Computed values

Compound  Symmetry  Case  measured  Theory  Remark  Result
NaSn2  C2/m  -  formation enthalpy -62.75 kJ/mol (298 K, acid solution calorimetry)  DFT-LDA  doubtful: it includes the strain energy of another functional's geometry  formation energy -0.1 eV per atom
CaMg2P2O8  R3m  -  -  DFT-LDA  doubtful: it includes the strain energy of another functional's geometry  energy of mixing from Ca3P2O8 and Mg3P2O8 in the R-3m structure 44.31 meV/atom
K2PtC2  P-3m1  neutral O interstitial, 30-atom cell, from the pure elements  -  DFT (r2SCAN)  -  formation energy -0.6 eV
NbW4  I4/mmm  neutral Nb vacancy, 25-atom cell, Nb-rich  -  DFT (PBEsol)  -  formation energy 4.9 eV
YScO3  R32, no. 155  -  -  MACE-MPA-0+D3(BJ) (machine-learned potential)  -  volume 13 Å³ per atom
SnTiSe4  Imma, no. 74  (110)-oriented surface, 10.6 Å film  -  DFT (PBE)  -  theoretical smallest direct gap 0.487 eV
Cr  -  (001) film, about 10 Å thick  -  DFT (PBEsol)  doubtful  work function 4.1 eV
GaAs (gallium(III) arsenide)  -  (110)-oriented surface, 18.3 Å film  electron affinity 4.07 eV (single crystal, (110) face, photoelectric threshold minus gap)  HSE06@PBE  -  electron affinity 4.0 eV